First-principles data

barium zinc oxysulfide (space group #63) by MACE-MPA-0 (machine-learned potential) => isotropic shear modulus μ (Hill approximation) 34.79 GPa, Hill Young's modulus EH 87.75 GPa
germanium monoarsenide (space group #107), neutral Vac_As, in the arsenic-rich limit, using a cell of 32 atoms by vdW-DF-cx (remark: doubtful: it includes the strain energy of another functional's geometry) => E_form 1.08 eV
MoPt2-type VNi₂, (010) face, slab thickness = 3.6 Å by PBEsol => work function φ 4.24 eV
Pb2HfTiO6 (space group P4mm) by PBE => theoretical band gap 2.35 eV
MnFeNi₂ (space group #119) by PBE => electronic DOS in a window of about ±0.2 eV centered on the Fermi energy 0.756 states/eV per atom, average band velocity magnitude at EF 2.911 10⁵ m/s, spin polarization around the Fermi energy -33.52 %, largest atomic spin magnetic moment 3.254 μB
akimotoite (magnesium metasilicate) (space group #148), (101̄1) face, slab thickness = 15.6 Å by PBE+D3(BJ) (remark: doubtful: it includes the strain energy of another functional's geometry) => surface energy γ 2.09 J/m²
GaAlO₃ (space group #8) by PBEsol => lattice parameter along the a axis 12.07 Å, b-axis lattice constant 2.981 Å, c lattice constant 5.720 Å, theoretical density 4.811 g/cm^3, average distance from each atom to its closest neighbor 1.826 Å, Al–neighbour distance averaged over the 4 closest atoms 1.843 Å
CaPbF₄ (space group #11) by PET-MAD-S 1.6 (machine-learned potential) => cell volume per atom 14.3 Å³ per atom
PbSnS₂ (space group #38), (010) face, slab thickness = 6.2 Å by r2SCAN => ionization energy 4.91 eV
wurtzite boron monophosphide (space group #186), (112̄0) face, slab thickness = 9.5 Å by r2SCAN => surface energy γ 1.73 J/m²
ordered Sb₂Se₁.₅Te₁.₅ (space group #12), (010) face, slab thickness = 8.3 Å by LDA => theoretical band gap 0.82 eV; vs observed: bulk Sb2Se1.5Te1.5 (alloy): optical gap = 0.09 eV (optical properties)
Pb4Si4C5Ge3 (space group Pm) by MACE-MPA-0 (machine-learned potential) => isotropic shear modulus μ (Hill approximation) 23.71 GPa, Hill Young's modulus EH 63.24 GPa, largest normal-mode wavenumber at the simulation cell's Brillouin-zone center 602.9 cm-1, ν (Hill average) 0.333, longitudinal wave velocity of the polycrystalline aggregate 3.711 km/s, polycrystalline transverse sound velocity 1.855 km/s
LiSbSe₂ (space group #11), (010) face, slab thickness = 8.6 Å by PBE => average distance from each atom to its closest neighbor 2.607 Å, distance between the top and bottom atomic planes of the slab 5.690 Å, shortest nearest-neighbor distance 2.522 Å
Na₂Au (space group #140), (100) face, slab thickness = 11.1 Å by PBE (remark: doubtful) => electronic DOS in a window of about ±0.2 eV centered on the Fermi energy 0.307 states/eV per atom
C (space group Fd-3m), (110) surface, 5.0 Å film, hydrogen-capped by HSE06@PBE => EA 0.89 eV
theta-Al2O3 (space group C2/m), (001) surface, 11.0 Å film by PBE => average distance from each atom to its closest neighbor 1.778 Å, distance between the top and bottom atomic planes of the slab 9.939 Å, shortest nearest-neighbor distance 1.717 Å
C40 tantalum disilicide by PET-OMAD-S (machine-learned potential) => cell volume per atom 14.3 Å³ per atom; vs observed: volume = 14.47 Å³/atom (diffraction)
HfRhSi (space group P-62m) by PBE => electronic DOS in a window of about ±0.4 eV centered on the Fermi energy 0.565 states/eV per atom
Sn₂Pb₃Ge₅ (space group #160), Bi_Sn (site 1 of 2), doped with 25% bismuth by PBEsol => lattice parameter along the a axis 4.515 Å, c lattice constant 53.07 Å, mean distance between the dopant and its 4 nearest neighbours 2.786 Å, atomic volume change ΔΩ/Ω0 2.683 %
YHfNi4 (space group F-43m) by vdW-DF-C09 => electronic DOS in a window of about ±0.4 eV centered on the Fermi energy 0.706 states/eV per atom, isotropic shear modulus μ (Hill approximation) 75.58 GPa, Hill Young's modulus EH 198.1 GPa, largest normal-mode wavenumber at the simulation cell's Brillouin-zone center 323.7 cm-1, HfNi₂–YNi₂ mixing energy (Fd3̄m endmembers as reference) 45.92 meV per atom, ν (Hill average) 0.311
W₂TiMoSe₈ (space group #25) by r2SCAN+D3(BJ) => electronic DOS in a window of about ±0.4 eV centered on the Fermi energy 0.244 states/eV per atom, WMoSe₄–WTiSe₄ mixing energy (Pmma endmembers as reference) 2.497 meV per atom
RuIrO4 (space group P-421m) by MACE-MPA-0 (machine-learned potential) => cell volume per atom 11.0 Å³ per atom
wolfram, (110) face, slab thickness = 8.9 Å by PBEsol => average distance from each atom to its closest neighbor 2.673 Å, distance between the top and bottom atomic planes of the slab 6.557 Å, shortest nearest-neighbor distance 2.673 Å
Cd2Zn3S5 (space group R3m) by PBE => lattice parameter along the a axis 3.973 Å, c lattice constant 49.26 Å
zircon-type ScPO4 (space group I41/amd) by r2SCAN => formation enthalpy -3.22 eV/atom
TiSTe (space group #156), free-standing 2D crystal, 3-layer by rVV10 (remark: doubtful) => work function φ 5.21 eV
alpha-cristobalite silicon dioxide (space group #92), (100) face, slab thickness = 7.5 Å by HSE06 => theoretical band gap 7.43 eV; vs observed: bulk SiO2 (α-quartz, P3121): band gap = 8.9 eV
Pb₃ZrTi₂O₉ (space group #25), neutral Vac_O (site 5 of 6), 30 atoms/cell by LAK => theoretical max. energy gap near EF 1.364 eV, theoretical gap between the highest occupied and lowest unoccupied levels 1.157 eV
Sb₃GaSe₄Te₂ (space group #8), free-standing 2D crystal, 2-layer by LDA (remark: doubtful) => ionization energy 5.05 eV
ordered Hf₀.₅Ti₀.₅GeSi (space group #5), (100) face, slab thickness = 8.7 Å by PBE (remark: doubtful: it includes the strain energy of another functional's geometry) => surface energy γ 1.48 J/m²
1T-vanadium(IV) telluride (space group #164), free-standing 2D crystal, 3-layer by optB86b-vdW => work function φ 4.80 eV; vs observed: VTe2 (P-3m1): work function = 4.7 eV (film, 1 layer, (001) face, 300 K, synchrotron photoemission)
ZrSeTe (space group P3m1) by PBE+D3(BJ) => cell volume per atom 26.5 Å³ per atom